{"formula": "Hf₂Ni₃Si₄", "sg": "P3̄m1", "xc": "N12", "volume [Å³/atom]": 14.8}
{"formula": "Co6NiTa2Si2", "sg": "P3m1", "xc": "r²SCAN+rVV10", "volume [Å³/atom]": 11.8}
{"formula": "Ca₂AgAuAs₂", "sg": "Pmmn", "xc": "PET-OMAD-S (machine-learned potential)", "volume [Å³/atom]": 21.7}
{"formula": "PbSbNO₂", "sg": "P4/mmm", "xc": "r²SCAN", "volume [Å³/atom]": 13.3}
{"formula": "CaZnAsH", "sg": "R-3m", "xc": "MACE-MPA-0 (machine-learned potential)", "volume [Å³/atom]": 18.2}
{"formula": "Ge₃AsO₄F₃", "sg": "P1", "xc": "GGA-PBEsol", "volume [Å³/atom]": 17.5}
{"formula": "La₄RhAg₃", "sg": "Pmm2", "case": "(100) plane strained biaxially by -2.25%", "xc": "PET-OMat-S (machine-learned potential)", "volume [Å³/atom]": 27.5}
{"formula": "MgZn4Se2Te3", "sg": "R3m", "xc": "GGA-PBEsol", "volume [Å³/atom]": 26.6}
{"formula": "PdTe", "sg": "F4̄3m", "experimental value": "PdTe (P63/mmc): volume = 21.17 Å³/atom (diffraction)", "xc": "r²SCAN", "volume [Å³/atom]": 26.9}
{"formula": "SrRuTeO₆", "sg": "P3̄1m", "xc": "r²SCAN", "volume [Å³/atom]": 14.5}
{"formula": "ScSeTe", "sg": "P-1", "xc": "HSE", "volume [Å³/atom]": 26.6}
{"formula": "Mg₁₀N₄SeS₃", "sg": "P1", "xc": "HSE12s+SOC", "volume [Å³/atom]": 15.0}
{"formula": "Ni4InSn2Sb", "sg": "Pmm2", "xc": "PET-OMat-S (machine-learned potential)", "volume [Å³/atom]": 16.7}
{"formula": "Li₂MgCoN₂", "sg": "R3m", "xc": "PET-OMat-S (machine-learned potential)", "remark": "not the ground state", "volume [Å³/atom]": 9.7}
{"formula": "C₁₀H₆As₄O₄", "sg": "Fmmm", "case": "(001) plane strained biaxially by +1.2%", "xc": "r²SCAN+D3(BJ)", "volume [Å³/atom]": 14.9}
{"formula": "hexagonal La₂O₃", "experimental value": "La2O3 (Ia-3): volume = 18.62 Å³/atom (diffraction)", "xc": "r²SCAN", "volume [Å³/atom]": 16.4}
{"formula": "COSe", "sg": "R3m", "case": "(101̄0) plane strained biaxially by +4.5%", "xc": "rVV10", "volume [Å³/atom]": 23.7}
{"formula": "Sc₈Au₆InGa", "sg": "C2/m", "xc": "r²SCAN", "volume [Å³/atom]": 19.7}
{"formula": "CeIrAl₄Ga₂", "sg": "P4/mmm", "xc": "r²SCAN", "volume [Å³/atom]": 18.3}
{"formula": "Sr₂Cu₂CdGe₃", "sg": "Amm2", "xc": "PET-OMAD-S (machine-learned potential)", "volume [Å³/atom]": 21.2}
{"formula": "V₃Re₃Sb₂", "sg": "R32", "xc": "GGA-PBEsol", "volume [Å³/atom]": 15.0}
{"formula": "HP-Bi2O3", "sg": "P31c", "experimental value": "Bi2O3 (P-421c): volume = 16.91 Å³/atom (diffraction)", "xc": "MACE-MPA-0+D3(BJ) (machine-learned potential)", "volume [Å³/atom]": 15.9}
{"formula": "Nb₂TaVPb₄Sb₄", "sg": "I4mm", "xc": "r²SCAN", "volume [Å³/atom]": 23.4}
{"formula": "Ti₄Mn₃Pd", "sg": "P4/mmm", "xc": "r²SCAN", "remark": "doubtful", "volume [Å³/atom]": 14.1}
{"formula": "CmPt₂", "sg": "Fd3̄m", "case": "under an applied pressure of 6 GPa", "xc": "N12", "volume [Å³/atom]": 18.2}
{"formula": "ordered NaSi₀.₇₅Ge₀.₂₅", "sg": "Pmm2", "xc": "PET-OMAD-S (machine-learned potential)", "volume [Å³/atom]": 23.6}
{"formula": "Ta₂Ni₅Pd₅", "sg": "Pmmm", "case": "uniaxially strained by -2% along [010]", "xc": "GGA-PBEsol", "volume [Å³/atom]": 13.2}
{"formula": "CdMg₄Se₃Te₂", "sg": "Cm", "xc": "MACE-MPA-0 (machine-learned potential)", "volume [Å³/atom]": 30.3}
{"formula": "Pt5Pd2Zn", "sg": "I4/mmm", "case": "+2.4% biaxial strain in the (100) plane", "xc": "GGA-PBEsol", "volume [Å³/atom]": 14.8}
{"formula": "Sc3CuO", "sg": "Cmcm", "xc": "r²SCAN", "volume [Å³/atom]": 16.2}
{"formula": "ordered PbSe₀.₇₅Te₀.₂₅", "sg": "Cm", "xc": "r²SCAN", "remark": "doubtful: the cells may differ in a second way, such as a distortion that only some of them made, so their differences needn't come from the stated change", "volume [Å³/atom]": 31.2}
{"formula": "Ba₃Nb₂SnO₉", "sg": "P3̄m1", "case": "(101̄0) plane strained biaxially by +2%", "xc": "SevenNet-0 (machine-learned potential)", "remark": "doubtful: this method may have relaxed the cell to another structure than the given one", "volume [Å³/atom]": 15.6}